Computed values

According to DFT (PBE), cubic Cs3Sb (-2% uniaxial strain along [110]) has a density of 4.285 g/cm3, a mean distance to the closest neighbouring atom of 4.015 Å, a min. Cs–1NN distance of 4.013 Å, a longest Cs bond length in the first coordination shell of 4.051 Å and a mean strain normal to the load axis of 0.714 %. In the lab, unstrained Cs3Sb (cubic, Fm-3m) shows a density of 4.4 g/cm³. According to DFT (PBEsol), Al2PAs in R3m (-2.4% biaxial strain in the (0001) plane) has a volume per atom of 20.9 Å³/atom. According to PBE+D3(BJ), W4S5Te3 in Pm, no. 6 (at 3 GPa) has a lattice parameter a of 5.601 Å, a b lattice parameter of 3.244 Å, a unit cell dimension c of 12.52 Å, a density of 9.333 g/cm3, a mean distance to the closest neighbouring atom of 2.479 Å and a min. W–1NN distance of 2.385 Å. At the MACE-MPA-0 (machine-learned potential) level, Al4NiCo in P4/nmm, no. 129 (remark: without LO-TO splitting) shows a highest Γ-point phonon frequency of 303 cm^-1. According to PET-MAD-S 1.6 (machine-learned potential), Ta2Ba2O7 in Imma, no. 74 (+0.75% biaxial strain in the (010) plane) has a strain energy of 1.223 meV atom⁻¹ and an average in-plane stress (tensile positive) of 1.735 GPa. At the DFT (PBE) level, rutile VO2 in P42/mnm shows a lattice parameter a of 4.587 Å, a unit cell dimension c of 2.844 Å, a density of 4.603 g/cm3 and a mean distance to the closest neighbouring atom of 1.926 Å. As measured, it has a = 4.55, c = 2.86 Å (rutile R, high-temperature phase) and a density of 4.65 g/cm³ (tetragonal, theoretical density). According to DFT (PBEsol), a 2D slab of WTe2 (-1% biaxial strain in its plane) has a work function Φ of 4.35 eV. At the GW (G₀W₀@PBE) level, InAlP2 in Cm shows a calculated E_g (direct) of 2.367 eV. Experiment gives In0.5Al0.5P (zincblende random alloy, F-43m) a smallest direct gap of 2.6 eV (film, low-temperature optical absorption). At the rev-vdW-DF2 level, GeC in P63/mmc shows an E_form of 1.32 eV per atom. At the PET-OMat-S (machine-learned potential) level, VAlC2 in P3m1, no. 156 (+2% biaxial strain in the (0001) plane) shows a volume per atom of 11.5 Å³/atom. According to DFT (PBE), GaTi3O6 in R3, no. 146 (remark: doubtful: it includes the strain energy of another functional's geometry) has an E_form of -2.68 eV per atom. According to HSEsol, GaAlCu2O4 in P-3m1, no. 164 (at 3 GPa) has a calculated E_g (direct) of 4.006 eV. According to SevenNet-0 (machine-learned potential), InAl5As6 in Pmm2 has a bulk modulus of 62 GPa. According to PET-MAD-S 1.6 (machine-learned potential), PbMgPAs in R3m, no. 160 (remark: without LO-TO splitting) has a highest Γ-point phonon frequency of 316 cm^-1. According to DFT (PBEsol), orthorhombic perovskite NbRbO3 (-2.4% uniaxial strain along [001]) has a lattice parameter a of 4.009 Å, a b lattice parameter of 5.792 Å, a unit cell dimension c of 5.681 Å, a density of 5.700 g/cm3, a longest O bond length in the first coordination shell of 2.012 Å and a mean strain normal to the load axis of 0.292 %. Measurements on NbRbO3 (orthorhombic perovskite, Amm2) find a = 3.994, b = 5.822, c = 5.865 Å (single crystal, 293 K, single-crystal XRD, on the paper's own axes). According to MACE-MPA-0 (machine-learned potential), Sb2GaP2As in P3m1, no. 156 has an E_form of 0.04 eV per atom.